Calculated properties

Formula & Space group & Case & Functional & Remark & Result & measured \\
\hline
Fe3SnGe & R-3m, rhombohedral & ↑↑ spin arrangement & PBEsol+SOC & - & D(E) averaged from about 0.2 eV below to about 0.2 eV above EF 0.601 states/eV per atom; maximum local spin moment 1.954 μ_B; maximum absolute local orbital moment 0.054 μ_B & - \\
CV2 & P-3m1, trigonal & ε_[0001] = +2.4%, uniaxial & r2SCAN & - & V/N 10.9 Å3/atom & unstrained CV2 (Pbcn): volume = 10.99 Å³/atom (diffraction) \\
CoAgNi5 & R3m, rhombohedral & - & r2SCAN & - & V/N 11.6 Å3/atom & - \\
AlB2As3 & P6_3mc, hexagonal & - & HSEsol & - & calculated bandgap energy 0.79 eV & - \\
Sn6GeC5 & P3m1, trigonal & - & optB88-vdW & doubtful: it includes the strain energy of another functional's geometry & formation energy from the elements 0.91 eV/atom & - \\
SrSn2Se3 & Immm & - & HLE17 & - & effective mass of electrons 0.23 m_0 & - \\
LaV2O6 & C2/m & +3% biaxial strain in the (010) plane & vdW-DF2 & - & net magnetic moment μ 0.11 μ_B/atom & - \\
CaZnSi & P-6m2, hexagonal & - & PBEsol & - & incompressibility 59 GPa & - \\
TiPdAu & I4mm, tetragonal & ε_[110] = -3%, uniaxial & LDA & - & V/N 15.0 Å3/atom & - \\
MnRu & Pm-3m, cubic & - & PBEsol & without LO-TO splitting & highest phonon wavenumber at q = 0 (without LO–TO splitting) 231 cm-1 & - \\
PbSn4Se5 & C2/m, monoclinic & - & SevenNet-l3i5 (machine-learned potential) & - & lowest Γ-point phonon frequency excluding acoustic modes (imaginary reported as negative) -35.89 cm-1 & - \\
Nb2MoAl & Fm-3m, cubic & - & HSE06 & - & lowest Γ-point phonon frequency excluding acoustic modes (imaginary reported as negative) 97.64 cm-1 & - \\
CoFe2 & Cmcm, orthorhombic & - & PBEsol+SOC & doubtful & net magnetic moment μ 0.73 μ_B/atom & - \\
Hf3Zr3Ru4Ir2 & P4/mmm & - & r2SCAN & - & formation energy from the elements -0.83 eV/atom & - \\
Ti2CrZn & P4/mmm, tetragonal & - & PBEsol+DMFT & - & largest long-lived d-shell local moment in the paramagnetic state 0.336 μ_B; largest instantaneous d-shell magnetic moment 1.964 μ_B; m*/m_band 1.232 & - \\
YbCu2 & Fd-3m, cubic & fixed YbPt2 cell & r2SCAN-L & 4f moments left out & D(E) averaged from about 0.2 eV below to about 0.2 eV above EF 0.662 states/eV per atom; maximum local spin moment 0.014 μ_B & - \\